Simulation summary

Q: What does r2SCAN+rVV10 give for C13H13ClN4O in P-1?
A: The B$_{0}$ is 13 GPa.

Task: estimate the r2SCAN+rVV10 result for hexagonal K$_{6}$Na$_{3}$AlSb$_{4}$ in P6$_{3}$/mmc, no. 194.
Answer: B$_{0}$ 20 GPa

Task: estimate the DFT-r2SCAN result for orthorhombic Zr$_{2}$As$_{2}$TeSe in Imm2, no. 44.
Answer: B$_{0}$ 93 GPa

Task: estimate the r2SCAN+rVV10 result for C5H9ErN2O8 in C222_1.
Answer: B$_{0}$ 48 GPa

Task: estimate the DFT-r2SCAN result for Ba2Pt6GeB in R-3m.
Answer: B$_{0}$ 126 GPa

Q: What does DFT-r2SCAN give for CuNbF6 in Fm-3m?
A: The B$_{0}$ is 50 GPa.

Task: estimate the r2SCAN+rVV10 result for orthorhombic GaTiSe$_{3}$ in Pnma, no. 62.
Answer: B$_{0}$ 34 GPa

Task: estimate the DFT-r2SCAN result for scheelite-type BaWO4 in I41/a.
Answer: B$_{0}$ 63 GPa
Experimentally, BaWO4 (I41/a) has a bulk modulus of 57 GPa.

Q: What does DFT-r2SCAN give for Hf2Al3Si2 in C2/m?
A: The B$_{0}$ is 131 GPa.

Q: What does DFT-r2SCAN give for rhombohedral Hf$_{4}$C$_{3}$N in R-3m, no. 166?
A: The B$_{0}$ is 252 GPa.

Task: estimate the DFT-r2SCAN result for orthorhombic V$_{5}$Ru$_{6}$Zn in Cmmm, no. 65.
Answer: B$_{0}$ 255 GPa

Q: What does r2SCAN+rVV10 give for monoclinic Ag$_{2}$HgGeTe$_{2}$S$_{2}$ in C2, no. 5?
A: The B$_{0}$ is 42 GPa.

Q: What does DFT-r2SCAN give for monoclinic Ag$_{2}$In$_{2}$GeS$_{6}$ in Cc, no. 9?
A: The B$_{0}$ is 37 GPa.

Task: estimate the DFT-r2SCAN result for trigonal CaAgAlF$_{6}$ in P-31c, no. 163.
Answer: B$_{0}$ 73 GPa

Q: What does DFT-r2SCAN give for cubic Ni$_{2}$NbIn in Fm-3m, no. 225?
A: The B$_{0}$ is 183 GPa.

Q: What does DFT-r2SCAN give for NaZnF3 in Pnma?
A: The B$_{0}$ is 79 GPa.
In experiments on it, the bulk modulus is 64.98 GPa (powder, synchrotron X-ray diffraction in a diamond anvil cell).

Q: What does r2SCAN+rVV10 give for MnC6H2O4N2·2H2O in P-1?
A: The B$_{0}$ is 31 GPa.

Task: estimate the DFT-r2SCAN result for tetragonal Hf$_{2}$Ni$_{9}$Ga in P4/mmm, no. 123.
Answer: B$_{0}$ 200 GPa

Task: estimate the DFT-r2SCAN result for triclinic Fe$_{3}$Al$_{2}$Ge$_{3}$ in P-1, no. 2.
Answer: B$_{0}$ 105 GPa

Q: What does DFT-r2SCAN give for AuZr2S4 in Fd-3m?
A: The B$_{0}$ is 92 GPa.

Task: estimate the DFT-r2SCAN result for tetragonal Y$_{4}$GeSiS$_{2}$ in I-4m2, no. 119.
Answer: B$_{0}$ 79 GPa

Q: What does DFT-r2SCAN give for tetragonal Ti$_{3}$Ag$_{4}$ in I4/mmm, no. 139?
A: The B$_{0}$ is 125 GPa.

Task: estimate the r2SCAN+U result for trigonal SrMnAsO$_{6}$ in P312, no. 149.
Answer: B$_{0}$ 115 GPa

Q: What does DFT-r2SCAN give for hexagonal Ni$_{5}$CuZn$_{3}$ in P-62m, no. 189?
A: The B$_{0}$ is 175 GPa.

Task: estimate the DFT-r2SCAN result for tetragonal YInSn$_{2}$ in P4/mmm, no. 123.
Answer: B$_{0}$ 63 GPa

Task: estimate the DFT-r2SCAN result for rhombohedral Ni$_{3}$VSeS$_{3}$ in R3m, no. 160.
Answer: B$_{0}$ 51 GPa

Task: estimate the DFT-r2SCAN result for NaBiF6 in R-3.
Answer: B$_{0}$ 11 GPa

Task: estimate the DFT-r2SCAN result for cubic Mn$_{5}$AuS$_{8}$ in F-43m, no. 216.
Answer: B$_{0}$ 77 GPa

Task: estimate the DFT-r2SCAN result for triclinic Ge$_{7}$Si$_{25}$ in P1, no. 1.
Answer: B$_{0}$ 92 GPa

Task: estimate the r2SCAN+rVV10 result for PrAl3Br12 in P3121.
Answer: B$_{0}$ 10 GPa

Task: estimate the DFT-r2SCAN result for pyrochlore Dy$_{2}$Ru$_{2}$O$_{7}$.
Answer: B$_{0}$ 213 GPa

Q: What does DFT-r2SCAN give for monoclinic BaBiMgF$_{7}$ in P2$_{1}$/c, no. 14?
A: The B$_{0}$ is 48 GPa.